- InTaO4 (space group P21212, no. 18): RPA@r²SCAN energy relative to the P2/c order 78.80 meV/atom
- HfTi2VO8 (space group C222), +1.6% biaxial strain in the (100) plane: DFT-r2SCAN largest spin moment on one atom 0.942 μB, energy relative to the unstrained cell 3.754 meV/atom, mean in-plane stress, positive in tension 3.341 GPa
- Sr2MgCd3 (space group Cm), on the lattice of Sr2MgAl3: DFT-PBEsol bulk modulus 50 GPa
- CrCu3 (space group Pmmn, no. 59), in the CrRh3 lattice: DFT-r2SCAN density of states within about 0.2 eV of the Fermi level 0.457 states/eV per atom, spin polarisation near the Fermi level 8.51 %, largest spin moment on one atom 3.359 μB
- FeNb2Ga2 (space group P4/mbm, no. 127): MS-PBEl volume 16 Å³ per atom
- C14H8CuP6O2 (space group P-1, no. 2), P = 3 GPa: rVV10 volume 11 Å³ per atom
- Tl2GeClBr3 (space group Immm, no. 71): rSCAN volume 33 Å³ per atom
- SnCd3Se4 (space group I4/mmm, no. 139): PET-MAD-S 1.6 (machine-learned potential) volume 24 Å³ per atom
- In3Ga3NP4As (space group P1), +0.75% biaxial strain in the (010) plane: r²SCAN+D4 energy relative to the unstrained cell 1.183 meV/atom, mean in-plane stress, positive in tension 1.186 GPa
- C8H26Al2N4 (space group P-1, no. 2), ε_biax = -1% in the (001) plane: rVV10 mean electron effective mass 1.12 electron masses
- Mg3Cd3S4Se2 (space group P3m1, no. 156): DFT-r2SCAN hole mass (harmonic mean over directions) 0.526 m_e
- Sc5Pt4Sn (space group P4/mmm, no. 123): SCAN density of states within about 0.2 eV of the Fermi level 0.526 states/eV per atom
- CdSn2As2 (space group R-3m, no. 166): revTPSS density of states within about 0.2 eV of the Fermi level 0.289 states/eV per atom
- Sc3ZnN (space group Cmcm): vdW-DF2 density of states within about 0.2 eV of the Fermi level 0.999 states/eV per atom
- ZnLuAlSe4 (space group I-4, no. 82): DFT-PBEsol (remark: doubtful) hole mass (harmonic mean over directions) 1.308 m_e
- Si-V, unrelaxed symmetry: Cmcm: PBEsol+D3 volume 15 Å³ per atom [lab value: Si (Fd-3m): volume = 20.02 Å³/atom (298 K, diffraction)]
- MnGaAl (space group P42/mmc): r²SCAN+SOC density of states within about 0.2 eV of the Fermi level 0.401 states/eV per atom, largest spin moment on one atom 2.376 μB, largest orbital moment on one atom, in size 0.003 μB
- TiNiSi2 (space group P4/mmm): DFT-PBEsol volume 12 Å³ per atom
- Au5Zn3 (space group P4/mmm, no. 123), ε_biax = +1% in the (001) plane: r²SCAN+D4 density of states within about 0.2 eV of the Fermi level 0.222 states/eV per atom, energy relative to the unstrained cell 0.895 meV/atom, mean in-plane stress, positive in tension 1.016 GPa
- CuAl2-type FeGe2: DFT-PBEsol net magnetic moment 0.4 μB per atom
- GaB3NPAs2 (space group Cm, no. 8): DFT-PBEsol bulk modulus 150 GPa
- Mg5ZnS4Te2 (space group P3m1, no. 156): DFT-PBEsol volume 25 Å³ per atom
- VOF2 (space group Imm2, no. 44), up-down-up-down spin configuration: rev-vdW-DF2 largest spin moment on one atom 1.026 μB, energy relative to the parallel start -0.524 meV per V atom
- SiH3Cl (space group Cmc21, no. 36): r²SCAN+D3(BJ) calculated smallest direct gap 6.048 eV